Calculated properties

According to PBEsol, tetragonal AgBa2F2LiTe2 (space group No. 115) has a computed direct band gap of 1.998 eV.
At the HSE06 level, tetragonal Pb3S4Zn (space group No. 123) (remark: doubtful: it includes the strain energy of another functional's geometry) shows a formation energy per atom of -0.48 eV per atom.
According to r²SCAN, Ba2CoZnO2S2 (space group P3m1) (+3.6% biaxial strain in the (0001) plane, other dimensions held) has a harmonic average of the effective mass of holes over crystal directions of 3.750 m_e, a maximum spin magnetic moment on a single atom of 2.529 μ_B, an energy relative to the unstrained structure of 22.27 meV/atom and a mean in-plane stress (negative in compression) of 4.497 GPa.
According to LDA, tetragonal BaPPt2 (space group No. 141) (+3% biaxial strain in the (110) plane) has a DOS within ~0.2 eV of E_F of 0.319 states/eV per atom, an energy relative to the unstrained structure of 17.61 meV/atom and a mean in-plane stress (negative in compression) of 3.757 GPa.
At the r²SCAN level, monoclinic O6Sb2Sn (space group No. 15) (-2.4% biaxial strain in the (001) plane, other dimensions held) shows an average distance from each atom to its closest neighbor of 1.960 Å, a shortest O–X distance (X in the first shell) of 1.888 Å and a maximum distance from O to its first-shell neighbors of 2.074 Å.
According to PET-OMat-S+D3(BJ) (machine-learned potential), hexagonal krypton (space group No. 194) has an average volume per atom of 51.8 Å³/atom.
According to PBEsol, BaCo6As2 (space group P4/mmm) (+0.8% biaxial strain in the (001) plane) has an average volume per atom of 14.9 Å³/atom.
At the r²SCAN level, tetragonal AgMoPd2 (space group No. 123) (at 16 GPa) shows an average volume per atom of 14.8 Å³/atom.
Experiment gives CsAu (Pm-3m) at ambient pressure an optical gap of 2.6 eV (optical absorption). According to PBE0@PBE, cubic cesium auride (space group No. 221) (at 8 GPa) has a computed band gap of 1.11 eV.
As measured, C (cubic, Fd-3m) has a transverse speed of sound of 12.304 km/s (0 K). As measured, C (diamond, Fd-3m) has a Poisson's ratio of 0.07 (298 K), a Knoop hardness of 8000 kgf/mm², or 78.45 GPa (natural), a longitudinal speed of sound of 18200 m/s (natural diamond) and a Debye temperature of 1860 K (approximate). According to GFN1-xTB (tight binding), hexagonal diamond (carbon) has a c44 of 444.9 GPa, a Hill-averaged Poisson ratio of 0.133, a H_V (empirical estimate) of 77.52 GPa, a longitudinal wave velocity of the polycrystalline aggregate of 18.43 km s⁻¹, a v_t (polycrystal) of 11.98 km s⁻¹ and an elastic Debye temperature θ_D of 2206 K.
At the r²SCAN level, cubic AgF6Rb2Y (space group No. 225) (on the lattice of Rb2KYF6) shows a computed band gap of 3.40 eV.
According to TASK, Hg2Cd6S7Se (space group P3m1) has an effective mass of electrons of 0.18 m_e.